First-principles data

TaTiHf$_{4}$Si$_{4}$ (tantalum titanium hafnium silicide) (P4/m) was studied in r2SCAN+D3(BJ), where its calculated band gap equals 0.00 eV.

the Mg-Ag-Cu-In compound MgAgCuIn (F$\bar{4}$3m) was studied in HSE06, where its calculated band gap equals 0.00 eV.

Within HSE06, CoFeMn$_{2}$Ba$_{2}$P$_{4}$ (C222) is found to have a calculated band gap of 0.00 eV.

Within HSE06, YFe$_{2}$P$_{2}$ (yttrium iron phosphide) (I4/mmm) is found to have a calculated band gap of 0.00 eV.

the Ni-Pt-Al compound Ni$_{2}$Pt$_{2}$Al (C2/m) was studied in LDA (VWN), where its calculated band gap equals 0.00 eV.

Sn$_{3}$GaIn$_{2}$Zn$_{2}$Sr$_{2}$ (C2) was studied in GGA-PBEsol, where its calculated band gap equals 0.00 eV.

GaAlN$_{2}$ (gallium aluminum nitride) (R3m) was studied in SCAN, where its calculated band gap equals 3.16 eV.

GeSi$_{3}$ (I$\bar{4}$2d) ([100] axis strained uniaxially by +3%) was studied in LDA, where its calculated band gap equals 0.25 eV.

Ga$_{2}$In$_{2}$STe$_{3}$ (Pm) was studied in LDA, where its calculated band gap equals 0.35 eV.

Within HSE06, ZnTe (zinc telluride) (P6$_{3}$/mmc) is found to have a calculated band gap of 0.00 eV. In experiments on ZnTe (cubic, F-43m), the band gap is 2.25 eV (300 K).

the Pt-Mg-In compound PtMgIn (F$\bar{4}$3m) was studied in LDA, where its calculated band gap equals 0.00 eV.

Pt$_{6}$Ag$_{2}$B (platinum silver boride) (Fm$\bar{3}$m) was studied in SCAN, where its calculated band gap equals 0.00 eV.

Pb3CdTe4 (Pmmm) (+1% biaxial strain in the (001) plane) was studied in HISS+SOC, where its calculated band gap equals 0.00 eV.

Sr$_{2}$V$_{2}$O$_{7}$ (strontium vanadium oxide) (C2/m) (in the unit cell of Ba$_{2}$V$_{2}$O$_{7}$) was studied in BLYP, where its calculated band gap equals 3.19 eV. When unstrained Sr2V2O7 (P-1) is measured, the band gap is 2.97 eV (powder, UV-visible absorption edge).

Within rev-vdW-DF2, Ga$_{2}$ZnSTe$_{2}$Se (P1) (biaxial ε$_{∥}$ = -0.8%, (100) plane) is found to have a calculated band gap of 0.76 eV.

TiCs$_{2}$F$_{4}$Cl$_{2}$ (C2/m) (at 1 GPa) was studied in r²SCAN, where its calculated band gap equals 3.58 eV.